We ran SevenNet-l3i5 (machine-learned potential) on Zr4TaWAu2 (P4/mmm) (1 + 1 superlattice) and found that its formation energy from the elements is -0.2 eV atom⁻¹.
Experimentally, TaSi2 (P6222) has a Poisson's ratio of 0.1892 (single crystal, resonant ultrasound spectroscopy). Experimentally, TaSi2 (P6422) has a shear modulus of 151 GPa (295 K, resonant ultrasound spectroscopy), a Young's modulus of 359 GPa (295 K, resonant ultrasound spectroscopy) and a Debye temperature of 552 K (from elastic constants by resonant ultrasound spectroscopy). We ran PET-OMat-S (machine-learned potential) on TaSi2 (tantalum disilicide) (Fddd, No. 70) and found that its Hill-averaged shear modulus GH is 122.6 GPa, its Young's modulus E in the Hill approximation is 299.4 GPa, its Voigt-Reuss-Hill Poisson ratio ν_VRH is 0.221, its polycrystalline P-wave velocity is 6.198 km s⁻¹, its vt (polycrystal) is 3.708 km s⁻¹ and its Debye temperature derived from elastic moduli is 498.5 K.
When Au2Ti3Hf3 (Pmma, No. 51) (2 + 2 superlattice) is calculated with PET-OMat-S (machine-learned potential), the B0 is 117 GPa.
We ran PBEsol on In2CaSrBaSb4 (P21/m, No. 11) (2 + 2 superlattice) and found that its formation energy from the elements is -0.7 eV atom⁻¹.